Task: estimate the SCAN+rVV10 result for tetragonal Pd$_{3}$Al$_{2}$ [I4/mmm].
Answer: density of states within about 0.2 eV of the Fermi level 0.304 states/eV per atom

Task: estimate the r2SCAN+D4 result for monoclinic Mg$_{2}$S$_{3}$O [P2$_{1}$].
Answer: calculated smallest direct gap 2.238 eV

Q: What does r2SCAN+SOC give for trigonal SrLaAg$_{2}$Si$_{2}$ [P-3m1]?
A: The formation energy is -0.52 eV/atom.

Task: estimate the DFT-PBEsol result for IrBiS [Pca21].
Answer: volume 19.3 Å³/atom

Task: estimate the hybrid DFT (HSE06) result for orthorhombic CsAuCdSe$_{2}$ [Cmme].
Answer: calculated band gap 2.73 eV

Q: What does mTASK give for rhombohedral KMg$_{4}$Bi$_{3}$ [R-3m]?
A: The hole mass (harmonic mean over directions) is 0.299 m_e.

Task: estimate the DFT (r2SCAN) result for monoclinic CoAs$_{2}$ (under uniaxial strain of +0.5% in the [010] direction).
Answer: energy relative to the unstrained cell 0.381 meV/atom and uniaxial stress, positive in tension 1.600 GPa

Q: What does hybrid DFT (HSE06) give for Ti2ZrZn3 [P4/mmm] (on the lattice of Ti2NbZn3)?
A: The calculated band gap is 0.00 eV.

Task: estimate the M06-SX result for monoclinic ordered Zn$_{0.75}$Cd$_{0.25}$S$_{0.5}$Se$_{0.5}$ [Cm].
Answer: calculated band gap 2.53 eV

Q: What does DFT-PBEsol give for tetragonal BaMn$_{2}$Sn$_{2}$ [I4/mmm]?
A: The density of states within about 0.2 eV of the Fermi level is 0.409 states/eV per atom and the largest spin moment on one atom is 3.604 μB.

Task: estimate the PET-OMat-S (machine-learned potential) result for rhombohedral Ga$_{7}$N$_{3}$Sb$_{4}$ [R3].
Answer: formation energy 0.01 eV/atom

Task: estimate the DFT (r2SCAN) result for cubic CaLiLuIn [F-43m].
Answer: density of states within about 0.2 eV of the Fermi level 0.563 states/eV per atom and mean Fermi velocity 4.252 10⁵ m/s

Task: estimate the DFT (r2SCAN) result for monoclinic Ag$_{2}$ZnSiS$_{4}$ [Pc] (under uniaxial strain of -3% in the [001] direction).
Answer: energy relative to the unstrained cell 3.038 meV/atom and uniaxial stress, positive in tension -1.498 GPa

Task: estimate the DFT (r2SCAN) result for orthorhombic CuAlGaO$_{4}$ [Imma] (remark: doubtful: the cells may differ in a second way, such as a distortion that only some of them made, so their differences needn't come from the stated change).
Answer: density 5.441 g/cm³

Q: What does DFT (r2SCAN) give for cubic Laves phase NdIr$_{2}$?
A: The net magnetic moment is 1.01 μB/atom.
When it is measured, the saturation moment per atom is 0.533 μB (MgCu2 type, 0 K).

Q: What does vdW-DF3-opt1 give for FeGaGe [P4/nmm]?
A: The density of states within about 0.4 eV of the Fermi level is 0.604 states/eV per atom.

Q: What does DFT (r2SCAN) give for hcp In [P6$_{3}$/mmc]?
A: The density of states within about 0.2 eV of the Fermi level is 0.463 states/eV per atom, the Drude plasma energy (mean over directions) is 10.28 eV, the Drude plasma energy (in the basal plane) is 9.811 eV, the Drude plasma energy (along c) is 11.16 eV, the resistivity times mean free path, ρλ (mean over directions) is 7.244 10⁻¹⁶ Ω m² and the resistivity times mean free path, ρλ (in the basal plane) is 7.934 10⁻¹⁶ Ω m².
Experimentally, In (I4/mmm) has a plasma energy of 10.9 eV (unrestricted Drude plus two-Lorentz fit).

Task: estimate the HISS+SOC result for monoclinic ordered In$_{0.75}$Ga$_{0.25}$As$_{0.75}$Sb$_{0.25}$ [Pm] (under uniaxial strain of +1.5% in the [001] direction).
Answer: volume 28.1 Å³/atom

Q: What does DFT-PBEsol give for CrB-type YSi [Cmcm]?
A: The density of states within about 0.2 eV of the Fermi level is 0.534 states/eV per atom and the mean Fermi velocity is 4.297 10⁵ m/s.

Q: What does r2SCAN+D3(BJ) give for orthorhombic P$_{4}$Se$_{3}$ [Pnma] (lattice fixed to that of As$_{4}$Se$_{3}$)?
A: The mean distance to the nearest neighbour is 2.242 Å and the mean distance from the P site to its 3 nearest neighbours is 2.243 Å.

Q: What does DFT (r2SCAN) give for Zn2PN3 [Cmc21] (-1% biaxial strain in the (010) plane)?
A: The energy relative to the unstrained cell is 2.444 meV/atom and the mean in-plane stress, positive in tension is -3.777 GPa.

Q: What does DFT-PBEsol give for cubic Ba$_{2}$AlNbO$_{6}$ [Fm-3m] (under uniaxial strain of +2% in the [111] direction)?
A: The lowest optical phonon at the zone centre (negative if imaginary) is 124.9 cm⁻¹, the mean electronic relative permittivity is 4.946, the long-wavelength refractive index (mean over directions) is 2.224 and the birefringence (extraordinary less ordinary index) is 0.009.

Q: What does DFT-PBEsol give for cubic Ca$_{6}$ZrSe$_{8}$ [Fm-3m] (at 1 GPa) (remark: without LO-TO splitting)?
A: The highest zone-center phonon frequency is 267 cm-1.

Task: estimate the BEEF-vdW result for hexagonal MgLuZn [P-62m].
Answer: calculated band gap 0.00 eV

Q: What does EAM (force field) give for rhombohedral Ta$_{2}$CoAl$_{3}$ [R-3m] (under uniaxial strain of +0.5% in the [11-20] direction) (remark: doubtful: it relaxed to a cell whose proportions differ from the given one's by over 8%)?
A: The lowest optical phonon at the zone centre (negative if imaginary) is -47.25 cm⁻¹.

Q: What does hybrid DFT (HSE06) give for chalcopyrite AgAlS$_{2}$ [I-42d]?
A: The calculated band gap is 3.17 eV.
In the lab, it shows a band gap of 3.13 eV (chalcopyrite).

Task: estimate the DFT-PBEsol result for orthorhombic CuSi$_{2}$P$_{3}$ [Imm2].
Answer: bulk modulus 105 GPa

Task: estimate the DFT (r2SCAN) result for tetragonal TiNiPd$_{2}$ [P4/mmm].
Answer: density of states within about 0.4 eV of the Fermi level 0.767 states/eV per atom, highest zone-centre vibration of the computed cell 257.2 cm⁻¹ and energy of mixing from TiNi3 and TiPd3 in the Pm-3m structure 39.72 meV/atom

Task: estimate the LMBJ result for cubic BaSrAuAs [F-43m].
Answer: hole mass (harmonic mean over directions) 0.271 m_e

Q: What does DFT-PBEsol give for tetragonal ordered Ta$_{0.75}$Nb$_{0.25}$W [P4/mmm]?
A: The formation energy is -0.09 eV/atom.

Q: What does DFT-PBEsol give for orthorhombic ordered K$_{0.75}$Rb$_{0.25}$I [Cmmm]?
A: The mean electron effective mass is 0.32 m_e.

Q: What does DFT (r2SCAN) give for tetragonal Hf$_{3}$V$_{3}$C$_{5}$N [P4/mmm] (remark: doubtful)?
A: The spin polarisation near the Fermi level is 36.51 %.